Calculated properties

Calculations on Mo2Se3Te (P3m1) (+2.4% uniaxial strain along [11-20]) with HSE06 hybrid DFT yield a computed band gap of 0.98 eV. Measurements on Mo2Se3Te (alloy, P63/mmc) find an optical gap of 1.42 eV (1 layer, photoluminescence peak).
Calculations on In3Sc4YN8 (Pm) ((001) in-plane biaxial strain of +2%) with DFT (PBEsol) yield a computed band gap of 1.06 eV.
Calculations on TlGaTe2 (I4/mcm) (-1.5% uniaxial strain along [001]) with HSE06@PBE yield a computed band gap of 0.58 eV. When unstrained TlGaTe2 (I4/mcm) is measured, the band gap is 0.84 eV (thermal gap from electrical transport).
Calculations on SiGe (R3m) ((11-20) in-plane biaxial strain of +0.5%) with r2SCAN meta-GGA yield a computed band gap of 0.63 eV. In the lab, Si0.5Ge0.5 (alloy, amorphous) shows an optical gap of 1.43 eV (film, hydrogenated a-Si,Ge:H, about 50 at.% Ge, magnetron sputtered, Tauc plot).
Calculations on rutile SnO2 (P4_2/mnm) with HSEsol yield a computed band gap of 2.67 eV. In the lab, it shows a band gap of 3.7 eV (rutile).
Calculations on GaSc6N7 (R-3m) (fixed Sc6InN7 cell) with DFT-LDA (remark: doubtful: the gap is so narrow that the bands may be crossed or inverted) yield a computed band gap of 0.13 eV.
Calculations on tetragonal LaOBiS2 (uniaxial strain ε = -0.75% along [110]) with HSE06@PBE yield a computed band gap of 1.25 eV. In the lab, LaOBiS2 (P4/nmm) shows an optical gap of 1.0 eV (from a Tauc plot that assumes a direct transition, at an unstated temperature, by diffuse reflectance, on a powder).
Calculations on tetragonal perovskite SnSrO3 (+3% biaxial strain parallel to (100), zero out-of-plane strain) with DFT-LDA yield a computed band gap of 1.03 eV. In experiments on unstrained SnSrO3 (Pnma), the band gap is 4.1 eV.